Calculated properties

Q: What does PET-OMAD-S (machine-learned potential) give for intermetallic PdCu<sub>2</sub>In [No. 123]?
A: The minimum optical phonon frequency ω<sub>min</sub> at the Γ point (imaginary modes negative) is 112.2 cm-1.

Task: estimate the PET-OMAD-S+D3(BJ) (machine-learned potential) result for In2GaAl3P6 [P-4m2].
Answer: V/N 21.3 A^3/atom

Task: estimate the r2SCAN+SOC result for intermetallic HfCo<sub>2</sub>Ga [No. 225].
Answer: calculated E<sub>g</sub> 0.00 eV

Task: estimate the r²SCAN result for Ag<sub>2</sub>VPO<sub>6</sub> [No. 12] (at p = 6 GPa).
Answer: V/N 11.4 A^3/atom
Experimentally, Ag2VPO6 (C2/m) at ambient pressure has a volume of 12.33 Å³/atom (diffraction).

Task: estimate the r2SCAN+rVV10 result for NTe<sub>2</sub>O [No. 2].
Answer: average DOS within approximately ±0.4 eV of the Fermi level 0.213 states/eV per atom

Task: estimate the r²SCAN result for intermetallic WAl<sub>5</sub> [No. 182].
Answer: lattice parameter a 4.869 Å, cell length c 8.833 Å, mass density 5.838 g/cc and average nearest-neighbor distance 2.738 Å
In the lab, WAl5 (δ, hexagonal, P63) shows a density of 5.71 g/cm³ (X-ray).

Q: What does GW (G0W0 from HSE06) give for zirconium germanate [No. 109] (with the lattice vectors of ZrPbO<sub>4</sub>)?
A: The calculated E<sub>g</sub> is 2.96 eV.

Task: estimate the optB88-vdW result for L21 CrCo<sub>2</sub>Al ((001)-plane biaxial strain: -1%).
Answer: total magnetic moment per atom 0.75 μB/atom
Experimentally, unstrained CrCo2Al (L2_1, Fm-3m) has a saturation moment per atom of 0.375 μB (polycrystal, annealed 1200 K, 24 h).